Simulation summary

palladium, -1.6% (110) biaxial strain by EAM (force field) -> average volume per atom 14.5 A^3/atom [experimental value: unstrained Pd (Fm-3m): volume = 14.75 Å³/atom (diffraction)]
Cd2Hg3Te5 (I-4m2) by SevenNet-l3i5 (machine-learned potential) -> E_form -0.29 eV/atom